According to mTASK, Cs2TlInCl4 (space group P2/m) has a theoretical band gap of 5.42 eV.
At the HISS level, MnNi4 (space group I4/m) (remark: doubtful: it relaxed to a cell whose proportions differ from the given one's by over 8%) shows a theoretical band gap of 0.00 eV.
As measured, unstrained La2Se3 (I-43d) has a band gap of 2.3 eV. According to ωB97X, La2Se3 (space group C2/m) (on the lattice of Y2Se3) has a theoretical band gap of 6.25 eV.
At the DD-r2SCANH level, Y2ScInN4 (space group Pmmm) shows a theoretical band gap of 1.83 eV.
According to hybrid DFT (HSE06), scheelite SrWO4 (space group I41/a) has a theoretical band gap of 6.07 eV.
According to hybrid DFT (HSE06), Mg3ZnSi2 (space group Pn-3m) has a theoretical band gap of 0.00 eV.
Experiment gives Ga2AlN3 (alloy, P63mc) a band gap of 4.09 eV (film, photoluminescence peak). At the hybrid DFT (HSE06) level, Ga2AlN3 (space group Imm2) shows a theoretical band gap of 3.77 eV.
At the LDA (VWN) level, YV2Al4 (space group I4/mmm) shows a theoretical band gap of 0.00 eV.